We ran MACE-MPA-0 (machine-learned potential) on CHf<sub>5</sub>N<sub>4</sub> in I4/m, tetragonal and found that its softest optical mode frequency at q = 0 (negative if unstable) is 110.5 cm-1.
When ordered Mg<sub>0.5</sub>Zn<sub>0.5</sub>GeO<sub>3</sub> in R3, rhombohedral is calculated with rigid-ion Morse (force field), the Hill shear modulus is 89.64 GPa, the polycrystalline Young's modulus (Hill) is 232.3 GPa, the elastic modulus C<sub>11</sub> is 383.4 GPa, the elastic modulus C<sub>12</sub> is 147.9 GPa, the elastic modulus C<sub>13</sub> is 88.77 GPa and the elastic modulus C<sub>33</sub> is 309.0 GPa.
We ran optB88-vdW on O<sub>6</sub>PbRu<sub>2</sub>Sr in I-42m, tetragonal (+0.5% equibiaxial strain in (110)) and found that its D(E) averaged from about 0.2 eV below to about 0.2 eV above E<sub>F</sub> is 0.580 states/eV per atom, its spin polarization near the Fermi level is -23.47 % and its largest local magnetic moment (spin contribution) is 0.952 μ_B.
When CoZn in P6/mmm, hexagonal (AFM, alternating (0001) planes) is calculated with PBE, the cell length a is 4.890 Å, the lattice parameter c is 4.219 Å, the calculated density is 7.088 g/cm³ and the ⟨d<sub>NN</sub>⟩ is 2.476 Å.
We ran GW (G0W0 from PBE) on scandium orthotantalate (ScTaO<sub>4</sub>) in P2<sub>1</sub>, monoclinic and found that its theoretical band-gap energy is 4.54 eV.
We ran PET-MAD-S 1.6 (machine-learned potential) on Ge<sub>2</sub>RbRu<sub>2</sub> in Fddd, orthorhombic (-2% equibiaxial strain in (100)) and found that its strain energy is 7.613 meV per atom and its mean in-plane stress (negative in compression) is -2.812 GPa.
When CsCl-type AgLi in Pm-3m, cubic is calculated with RPBE, the D(E) averaged from about 0.2 eV below to about 0.2 eV above E<sub>F</sub> is 0.294 states/eV per atom, the Hill shear modulus is 12.75 GPa, the polycrystalline Young's modulus (Hill) is 34.12 GPa, the elastic modulus C<sub>11</sub> is 40.54 GPa, the elastic modulus C<sub>12</sub> is 32.62 GPa and the elastic modulus C<sub>44</sub> is 26.37 GPa.
We ran PBEsol on an atomically thin sheet of AlGa<sub>2</sub>S<sub>9</sub>Sb<sub>3</sub> (remark: doubtful) and found that its electron affinity (EA) is 5.02 eV.
When w-BN in P63mc (-0.75% biaxial strain in the (0001) plane) is calculated with PBE, the atomic volume is 5.9 Å³/atom. In the lab, unstrained BN (F-43m) shows a volume of 5.91 Å³/atom (diffraction).
When rock-salt yttrium monoarsenide in Fm-3m, cubic is calculated with PBE, the B<sub>0</sub> is 76 GPa.
We ran MS2 on Ge3C in P63mc (+2.25% biaxial strain in the (0001) plane) and found that its D(E) averaged from about 0.2 eV below to about 0.2 eV above E<sub>F</sub> is 0.115 states/eV per atom.
When Al<sub>3</sub>C<sub>4</sub>Ta<sub>2</sub> in P6<sub>3</sub>/mmc, hexagonal (ε_[1-100] = +2%, uniaxial) is calculated with r2SCAN, the cell length a is 3.327 Å, the lattice parameter c is 21.39 Å, the calculated density is 8.052 g/cm³, the ⟨d<sub>NN</sub>⟩ is 2.056 Å, the minimum first-shell distance around Ta is 2.208 Å and the maximum first-shell Ta–neighbour separation r<sub>max</sub> is 2.492 Å.
We ran PBEsol on TiWRu2 in P4/mmm (-3% biaxial strain in the (001) plane) and found that its out-of-plane strain normal to (001) is 3.874 %.
When GaPt<sub>2</sub>Sb in Pmn2<sub>1</sub>, orthorhombic ((001) in-plane biaxial strain of +2.4%, no out-of-plane cell relaxation) is calculated with PET-OMAD-S (machine-learned potential), the strain energy is 19.02 meV per atom and the mean in-plane stress (negative in compression) is 6.728 GPa.
When NaCl-type indium monoarsenide is calculated with RPBE, the atomic volume is 24.4 Å³/atom. In the lab, InAs (F-43m) shows a volume of 27.79 Å³/atom (diffraction).
We ran rev-vdW-DF2 on trigonal elemental selenium (ε_[11-20] = -2.25%, uniaxial) (remark: doubtful: it relaxed to a cell whose proportions differ from the given one's by over 8%) and found that its hole effective mass (harmonic mean over directions) is 0.248 m_e, its strain energy is 1.020 meV per atom and its uniaxial stress σ (positive in tension) is -0.541 GPa. As measured, unstrained Se (trigonal, P3121) has a hole mass of 1.4 m_e (density-of-states).